First-principles data

Stillinger-Weber (force field) gives a sheet of WSSe (-1.5% biaxial strain in its plane) a strain energy per atom of 6.509 meV/atom and an average in-plane stress (tensile positive) of -2.416 N/m.
rev-vdW-DF2 predicts that hexagonal GaSe in P6<sub>3</sub>/mmc (+3% (11-20) biaxial strain) has a density of states within about 0.2 eV of the Fermi energy of 0.317 states/eV per atom, a strain energy per atom of 16.26 meV/atom and an avg. in-plane stress (+ = tension) of 3.563 GPa.
In experiments on LaZn (Pm-3m), the volume is 26.37 Å³/atom (diffraction). r2SCAN+rVV10 gives cubic LaZn in Pm-3m an average volume per atom of 26.1 Å³/atom.
PBEsol gives tetragonal Al<sub>5</sub>P<sub>2</sub>As<sub>2</sub>Sb in I-4m2 (in the Ga<sub>5</sub>P<sub>2</sub>As<sub>2</sub>Sb lattice) an electron effective mass m* of 0.36 m_0.
AM05 gives orthorhombic ZrTiGe<sub>2</sub> in Pmma a computed VBM–CBM gap of 0.00 eV.
LAK predicts that monoclinic MnReS<sub>4</sub> in P2/m has a density of states within about 0.2 eV of the Fermi energy of 0.266 states/eV per atom, a spin polarisation of the electronic states near the Fermi level of -26.68 % and a maximum atom-resolved spin moment of 1.307 Bohr magnetons.
Measurements on unstrained LaAlO3 (Pm-3m) find a volume of 11.11 Å³/atom (diffraction). PBEsol gives LaAlO3 in Imma (+1.2% biaxial strain in the (001) plane) an average volume per atom of 11.0 Å³/atom.
r2SCAN predicts that monoclinic Zn<sub>2</sub>SSe in Cm (-1% (100) biaxial strain) has an orientationally averaged effective hole mass (harmonic average) of 0.343 m_0.
PBE gives rhombohedral TiNbCSi in R3m an a-axis lattice constant of 3.082 Å, a c-axis length of 19.95 Å, a density of 5.492 g/cc, a mean nearest-neighbour (NN) spacing of 2.290 Å, a minimum first-shell coordination distance d<sub>min</sub> of Nb of 2.190 Å and a maximum distance from Nb to its first-shell neighbors of 2.190 Å.
PBEsol predicts that monoclinic NaLi<sub>3</sub>H<sub>8</sub>N<sub>4</sub> in C2 (under 1.5 GPa pressure) (remark: doubtful) has an orientationally averaged effective hole mass (harmonic average) of 3.045 m_0.
PBEsol gives cubic Cs<sub>2</sub>PbClF<sub>6</sub> in Fm-3m a formation energy from the elements of -1.99 eV per atom.
r2SCAN gives monoclinic RuIr<sub>5</sub> in C2/m a computed VBM–CBM gap of 0.00 eV.
MACE-MPA-0 (machine-learned potential) gives tetragonal GeSc<sub>2</sub>Te<sub>4</sub> in I-4m2 (+1.6% (001) biaxial strain) a strain energy per atom of 4.975 meV/atom and an avg. in-plane stress (+ = tension) of 1.622 GPa.
GLLB-SC predicts that a 2D form of InGe<sub>2</sub>SbS<sub>5</sub> (biaxial in-plane strain ε = +1.2%) has a computed VBM–CBM gap of 1.37 eV.
LDA gives hexagonal Ru<sub>3</sub>AgS<sub>3</sub> in P6<sub>3</sub>/m (in the Mo<sub>3</sub>AgS<sub>3</sub> lattice) a density of states within about 0.4 eV of the Fermi energy of 0.708 states/eV per atom.
Stillinger-Weber (force field) gives a 2D form of WMoS<sub>4</sub> (in the WMoSe<sub>4</sub> lattice) (remark: without LO-TO splitting) a highest Γ-point phonon frequency of 494 cm^-1.
PBEsol+D3 gives orthorhombic Ge<sub>3</sub>Si<sub>3</sub>N<sub>8</sub> in Imm2 (under uniaxial strain of +2.25% in the [100] direction) a computed minimum direct band gap of 1.899 eV.
Experimentally, Cr (Im-3m) has a bulk modulus of 162 GPa (bcc, polycrystal). r2SCAN gives Cr in Im-3m an incompressibility of 285 GPa.
PET-OMat-S (machine-learned potential) gives hexagonal BaAg<sub>5</sub> in P6/mmm (+1.6% (0001) biaxial strain) a strain energy per atom of 2.233 meV/atom and an avg. in-plane stress (+ = tension) of 0.916 GPa.
PBEsol predicts that orthorhombic TaW in Cmmm (-2.4% (100) biaxial strain) (remark: without LO-TO splitting) has a highest Γ-point phonon frequency of 211 cm^-1.
HSE06 gives rhombohedral Si<sub>2</sub>AlMo<sub>2</sub>N<sub>5</sub> in R3m a computed VBM–CBM gap of 0.00 eV.
PET-MAD-S 1.6+D3(BJ) (machine-learned potential) gives trigonal TiO<sub>2</sub> in P3<sub>1</sub>21 (under uniaxial strain of +1% in the [11-20] direction) a strain energy per atom of 0.239 meV/atom and a tension-positive uniaxial stress of 0.406 GPa.
HSE06@PBE gives a 2D form of Bi<sub>2</sub>S<sub>3</sub> (uniaxially strained by +6% along a shortest lattice vector, transverse dimensions unchanged) a computed minimum direct band gap of 1.903 eV.
PET-OMat-S (machine-learned potential) gives tetragonal Fe<sub>4</sub>Co<sub>3</sub>Pt in P4/mmm a formation energy from the elements of -0.06 eV per atom.